inverse spinel ferrous orthotitanate (space group Imma, orthorhombic); rev-vdW-DF2; bulk modulus 169 GPa [experimental value: Fe2TiO4 (spinel, Fd-3m): bulk modulus 121 GPa]
HoNiSb (space group F-43m); optB88-vdW (remark: 4f levels left out); calculated least direct gap 1.15 eV
Ca5(BO3)3F (space group Cm); revPBE; volume 13.3 Å³/atom [experimental value: volume 12.59 Å³/atom (diffraction)]
vacancy-ordered double perovskite cesium hexabromotellurate; revPBE; formation energy -1.10 eV/atom